{"compound": "BCuSSe", "space_group": "Cc, no. 9", "method": "HSE06", "calculated E_gap [eV]": 2.37}
{"compound": "Ba2SeO5", "space_group": "Fmm2", "method": "diffusion Monte Carlo on cohesion (with LDA's fixed nodes)", "DMC atomization energy per atom [eV per atom]": 4.56}
{"compound": "L21 AlAu2Mn", "method": "PBEsol+DMFT at 600 K with a fixed double counting, paramagnetic", "gap in the paramagnetic DMFT spectral function [eV]": 0.0, "highest DMFT-calculated instantaneous local moment along the quantization axis [μ_B]": 3.80, "largest persistent on-site moment along one axis in the paramagnetic DMFT solution [μ_B]": 3.69}
{"compound": "Ga2Hg3S6", "space_group": "R3, no. 146", "method": "r²SCAN+rVV10", "shear elastic modulus [GPa]": 16, "modulus of elasticity in tension [GPa]": 42}
{"compound": "B6Ba7HfO18", "space_group": "R-3, no. 148", "method": "r²SCAN", "shear elastic modulus [GPa]": 31, "modulus of elasticity in tension [GPa]": 78}
{"compound": "Ba6Ca7H26", "space_group": "C2/m", "method": "HSE06", "calculated smallest direct gap [eV]": 3.37}
{"compound": "Ge2MnSe4", "space_group": "Pnma, no. 62", "method": "r²SCANh", "atomic volume [Å³/atom]": 25.8}
{"compound": "Lu3AlO6", "space_group": "R-3", "system": "(10-11) surface", "method": "r²SCAN", "specific surface energy [J/m²]": 1.58}
{"compound": "ordered BeSe0.5S0.5", "space_group": "P-4m2, no. 115", "system": "(100) surface plane", "method": "r²SCAN", "specific surface energy [J/m²]": 0.61}
{"compound": "Fe2O5Sr2", "space_group": "Fmmm, no. 69", "method": "HSE06", "atomic volume [Å³/atom]": 13.6, "lab value": "Fe2O5Sr2 (Ima2): volume = 13.57 Å³/atom (diffraction)"}
{"compound": "YMoO3", "space_group": "Pnma", "method": "r²SCANh", "calculated smallest direct gap [eV]": 2.53, "ρ_calc [g cm⁻³]": 6.38}
{"compound": "Cl3Sc", "space_group": "C2/m, no. 12", "method": "diffusion Monte Carlo on cohesion (with LDA's fixed nodes, against r²SCAN+rVV10)", "DMC correction to the cohesive energy [eV per atom]": -0.12}
{"compound": "Sc7Tl3", "space_group": "Immm", "method": "derived from the RPA on formation and cohesion (on r²SCAN's orbitals)", "RPA-calculated compound formation energy ΔEf per Tl [eV]": -0.72}
{"compound": "CuGeSiP3", "space_group": "Cc", "method": "r²SCAN", "calculated E_gap [eV]": 0.30}
{"compound": "Ba(ClO3)2·H2O", "space_group": "C2/c, no. 15", "method": "r²SCAN", "bulk modulus [GPa]": 35}
{"compound": "Ba6BrH2N3", "space_group": "C2/m, no. 12", "method": "diffusion Monte Carlo on cohesion (with LDA's fixed nodes)", "DMC atomization energy per atom [eV per atom]": 3.51}